- Na2LaYO4 in C2/m, #12, -2% [100] uniaxial strain: DFT-PBE theoretical energy band gap 3.90 eV
- BeCdHgSe3 in P3m1: DFT-r2SCAN Debye temperature from elastic constants 191.1 K
- Bi2Se3, two-dimensional (2D) nanosheet, in-plane strain: +3%, biaxial: DFT (LDA) ionization potential 6.23 eV
- In2GaAlO6 in Cm, -2% biaxial strain in the (001) plane: DFT-PBEsol electron effective mass 0.22 mₑ
- K5AuCS in R3m, #160: PBE+D3(BJ) mean atomic volume 36.2 Å³ per atom
- CoGe3Ni2Si3 in I-4m2, #119: PET-OMat-S (machine-learned potential) Hill shear modulus 35.47 GPa, Young's modulus E in the Hill approximation 97.87 GPa, C11 181.8 GPa, C12 111.0 GPa, C13 113.4 GPa, C33 179.1 GPa
- ordered PbSe0.4Te0.6 in C2/m, #12, (001) in-plane biaxial strain of +0.5%: MACE-MPA-0 (machine-learned potential) total energy per atom referenced to zero strain 0.398 meV atom⁻¹, avg. in-plane stress (+ = tension) 0.379 GPa
- CaMg2PBi in P3m1, #156: DFT (LDA) mean atomic volume 24.4 Å³ per atom
- Sn3S2Se4 in R3, #146: PET-MAD-S 1.6+D3(BJ) (machine-learned potential) C44 9.93 GPa, ν (Hill average) 0.274
- Sr2HfSnO6 in P4/mmm, #123, under 16 GPa pressure: HSE06@PBE theoretical lowest direct bandgap 5.520 eV
- hexagonal GaN, shear strain of +3.6% between the [0001] and [11-20] directions: HSE06@PBE theoretical lowest direct bandgap 2.827 eV; vs measured: unstrained GaN (2H, P63mc): band gap = 3.4 eV
- HfSn3Se8 in Cmmm, #65, under 1.5 GPa pressure: DFT-r2SCAN electronic DOS in a window of about ±0.4 eV centered on the Fermi energy 0.313 states/eV per atom
- 27R-SiC: GFN1-xTB (tight binding) hole effective mass (harmonic mean over directions) 1.049 mₑ; vs measured: SiC (alpha, wurtzite, P63mc): hole mass = 1 m_e (300 K)
- α-CsSnI3: SevenNet-0 (machine-learned potential) E_f -1.09 eV atom⁻¹
- ceria (CeO2) in Fm-3m, #225: DFT-PBEsol theoretical energy band gap 1.95 eV; vs measured: band gap = 3.23 eV (fluorite, diffuse reflectance)
- ordered Ba0.5Sr0.5ZrO3 in Imm2, #44: PBE+U electron effective mass 0.65 mₑ